First-principles data

vdW-DF3-opt1 run on PbZn4SSe4 (space group R3m, no. 160) finished: directionally averaged hole effective mass (harmonic mean) = 0.396 m_0
r²SCAN run on Cu3Si2 (space group R-3m, no. 166) finished: lowest optical phonon frequency at Γ (imaginary shown as negative) = 89.40 1/cm
HSE run on Lu2BiSbO6 (space group R3), +1% biaxial strain in the (0001) plane finished: calculated minimum direct band gap = 4.274 eV
GGA-PBEsol run on Mg2CdZn2O5 (space group R3m) finished: m_e* = 0.20 m_0
MACE-MPA-0 (machine-learned potential) run on La5Nb2O12 (space group C2/m, no. 12) finished: bulk modulus B = 130 GPa
r²SCAN run on LaYV2O8 (space group I-4m2, no. 119) finished: total (electronic + ionic) dielectric constant = 12.0
PET-MAD-S 1.6 (machine-learned potential) run on hexagonal WC (space group P-6m2, no. 187), +1.5% biaxial strain in the (11-20) plane finished: V/N = 10.7 Å^3/atom [expt.: unstrained WC (P-6m2): volume = 10.38 Å³/atom (300 K, diffraction)]
GGA-PBEsol run on BiSeO (space group I4/mmm, no. 139) (remark: doubtful: the gap is so narrow that the bands may be inverted) finished: m_e* = 0.25 m_0
r²SCAN run on Ti3GaC (space group Cmcm, no. 63), -2.4% uniaxial strain along [001] finished: V/N = 13.9 Å^3/atom
HISS run on Ga3PAs2 (space group Imm2, no. 44) finished: calculated minimum direct band gap = 2.212 eV
PBE0 run on Lu2Zr2O7 pyrochlore finished: calculated minimum direct band gap = 4.806 eV
r²SCAN run on BeHg3Se2Te2 (space group Pmm2) (remark: without LO-TO splitting) finished: top zone-centre optical mode = 426 1/cm
LDA+U run on Cd6TiO8 (space group Fm-3m, no. 225) finished: Voigt–Reuss–Hill shear modulus = 48.10 GPa, aggregate Young's modulus Y (VRH) = 130.1 GPa, c11 = 211.2 GPa, c12 = 114.2 GPa, c44 = 47.84 GPa
EAM (force field) run on Ta3Mo3Pt2 (space group R32, no. 155) finished: transverse wave speed c_T in a polycrystalline solid = 2.338 km/s, elastic Debye temperature θ_D = 304.5 K
r²SCAN run on Sn2PbSi (space group P-6m2, no. 187) finished: electronic density of states near the Fermi level (within about 0.2 eV) = 0.172 states/eV per atom
vdW-DF2 run on Li5VO5 (space group C2/m, no. 12) finished: lowest optical phonon frequency at Γ (imaginary shown as negative) = -402.8 1/cm